Simulation summary

With r²SCAN, we obtain for Mg6TiO8 (Fm-3m) an ε(0) of 11.9.
Calculations on the magnesium cadmium oxide Mg3CdO4 (No. 187) with GGA-PBEsol (remark: doubtful) yield a harmonic average of the effective mass of holes over crystal directions of 0.994 m0.
With mBJ, we obtain for Cd3ZnTe3S (Pmm2) (+1% uniaxial strain along [001]) a calculated electronic band gap of 1.50 eV.
With AK13, we obtain for the sodium thallium chloride Na2TlCl3 (No. 71) a m_e* of 1.31 m0.
Experimentally, BN (hexagonal (layered), P63/mmc) has a smallest direct gap of 6.42 eV (film, 300 K, photocurrent excitation spectroscopy). Calculations on w-BN (No. 186) ([11-20] axis strained uniaxially by -1.5%) with HSE yield a calculated E_g (direct) of 9.891 eV.
Calculations on VAsP (No. 12) with GGA-PBEsol yield a polycrystalline shear modulus in the Voigt-Reuss-Hill approximation of 107.9 GPa, an E_Hill of 259.9 GPa, a VRH Poisson's ratio of 0.205, an isotropic aggregate V_P of 6.986 km s⁻¹, a transverse wave speed c_T in a polycrystalline solid of 4.257 km s⁻¹ and a Debye temperature from elastic wave velocities of 573.0 K.
With PET-OMat-S (machine-learned potential), we obtain for Sc2NiAs (Amm2) (-3% biaxial strain in the (001) plane) (remark: without LO-TO splitting) a maximum zone-center phonon frequency (no LO-TO splitting) of 283 1/cm.
With r²SCAN, we obtain for intermetallic Ta2Nb3V (No. 166) a wavenumber of the lowest-lying optical phonon at the Brillouin zone centre (negative if imaginary) of 131.2 1/cm.
With optPBE-vdW, we obtain for the tungsten aluminum sulfide WAlS4 (No. 65) (under +5.4% shear between [100] and [001]) a wavenumber of the lowest-lying optical phonon at the Brillouin zone centre (negative if imaginary) of -141.4 1/cm.
Calculations on ZnRh3 (I4/mmm) with HISS yield an electronic density of states near the Fermi level (within about 0.2 eV) of 0.465 states/eV per atom and a mean Fermi velocity ⟨v_F⟩ of 4.459 10⁵ m/s.
Calculations on the copper germanide Cu2Ge (No. 225) with WC yield a wavenumber of the lowest-lying optical phonon at the Brillouin zone centre (negative if imaginary) of 155.7 1/cm.
Calculations on K2ThSnSe2S2 (No. 10) with r²SCAN yield a ΔH_f of -1.53 eV/atom.
Calculations on intermetallic VW2 (No. 139) with r²SCAN yield a ρ of 15.52 g/cm³, an avg. NN distance r_NN of 2.676 Å, an a of 3.106 Å, a lattice constant c of 9.286 Å and a mean bond length between the W site and its 8 nearest neighbours of 2.692 Å.
With MS2, we obtain for intermetallic CuSn2 (No. 225) an atomic volume of 21.4 Å³/atom.
Calculations on the barium strontium carbide Ba3SrC8 (No. 5) with GGA-PBEsol (remark: doubtful: two programs disagree under PBEsol) yield a harmonic average of the effective mass of holes over crystal directions of 4.634 m0.
With GGA-PBEsol, we obtain for intermetallic CrCu5 (No. 123) (with the lattice vectors of CrNi5) (remark: without LO-TO splitting) a maximum zone-center phonon frequency (no LO-TO splitting) of 334 1/cm.